With LDA, we obtain for the Hg(11-20) surface in P63/mmc (film thickness 11.4 Å) a calculated band gap of 0.00 eV. When bulk Hg (solid, R-3m) is measured, the band gap is 0 eV (a metal, no gap).

With r²SCAN+D4, we obtain for Na3As-type Rb3Sb a calculated band gap of 0.47 eV. In the lab, Rb3Sb (cubic, Li3Bi type, Fm-3m) shows a band gap of 1.0 eV (p-type).

Calculations on the monoclinic KO3Cl(0 1 0) surface (film thickness 5.6 Å) with PBE0@PBE yield a calculated band gap of 7.67 eV. Measurements on bulk KO3Cl (P21/m) find a band gap of 8.0 eV (reflection and photoemission yield spectra).

With PBE0@PBE, we obtain for Ta2O5 in Cmmm a calculated band gap of 4.67 eV. Experiment gives Ta2O5 (Amm2) a band gap of 4.0 eV (powder, diffuse reflectance).

With LDA, we obtain for the antifluorite Li2Te(1 1 1) surface in Fm-3m (film thickness 14.9 Å) a calculated band gap of 3.02 eV.

Calculations on the β-SrSi2(1 1 0) surface in I41/amd (film thickness 14.0 Å) with PBEsol+D3(BJ) yield a calculated band gap of 0.00 eV. When bulk SrSi2 (SrSi2 type, P4332) is measured, the band gap is 0.04 eV (thermal gap from carrier density at 180-300 K, Hall carrier density).

Calculations on the TaLaBa2O6(0 1 0) surface in C2/m (film thickness 9.2 Å) with GGA-PBEsol yield a calculated band gap of 2.31 eV.

With GGA-PBEsol, we obtain for In2S2Te in C2 a calculated band gap of 0.00 eV.

With HSE06@PBE, we obtain for the chalcopyrite GaAgS2(1 1 0) surface (film thickness 4.0 Å) a calculated band gap of 3.63 eV. Measurements on bulk GaAgS2 (I-42d) find a band gap of 2.73 eV.

Calculations on a sheet of SnSSe in C2/m (1 layer) with LDA (VWN) yield a calculated band gap of 0.70 eV. Measurements on SnSSe (alloy, P-3m1) find a band gap of 1.59 eV (nanostructure, diffuse reflectance).

With rev-vdW-DF2, we obtain for a 2D sheet of BiSnSbTe4 in C2/m (2-layer-thick film) a calculated band gap of 0.42 eV.

Calculations on a slab model of the (001) surface of Pb (thickness ≈ 7 Å, Sb substituted for the outermost Pb) with r²SCAN yield a calculated band gap of 0.00 eV.

Calculations on a (100) film of CaPd2As2 (about 9 Å thick (on the ordered crystal's own axes), with P for the outermost As) with WC yield a calculated band gap of 0.00 eV.

With PBE0@PBE, we obtain for Ba2ZnPBi in Ima2 a calculated band gap of 1.46 eV.

With RPBE, we obtain for Cd3CoSe2S2 in Amm2 a calculated band gap of 0.43 eV.

Calculations on MgZnPI in P3m1 with GGA-PBE yield a calculated band gap of 0.87 eV.

With r²SCAN, we obtain for the θ-CuAl2(1 0 1) surface in I4/mcm (film thickness 7.5 Å) a calculated band gap of 0.00 eV. In experiments on bulk CuAl2 (CuAl2 type, I4/mcm), the band gap is 0 eV (a metal, no gap).

Calculations on the (101) surface of KInTe2 in I4/mcm (5.7 Å film) with HSE06@PBE yield a calculated band gap of 2.48 eV.

Calculations on the AlGa4P5(1 0 0) surface in I-4m2 (film thickness 3.9 Å) with PBE+D3(BJ) yield a calculated band gap of 1.95 eV.

With GGA-PBEsol, we obtain for AlScYLaO6 in I-4 a calculated band gap of 3.50 eV.

Calculations on Pb3S2Se in I4/mmm with HSE yield a calculated band gap of 0.69 eV.

Calculations on tetragonal gamma-AlLiO2 with HSE yield a calculated band gap of 6.53 eV.

Calculations on MoWN in R3m with r²SCAN yield a calculated band gap of 0.00 eV.

Calculations on the AlGaO3(0001) surface in R-3 (film thickness 4.4 Å) with LDA yield a calculated band gap of 2.83 eV. In the lab, AlGaO3 (alloy, R-3c) shows a band gap of 6.45 eV (film, XPS energy-loss onset).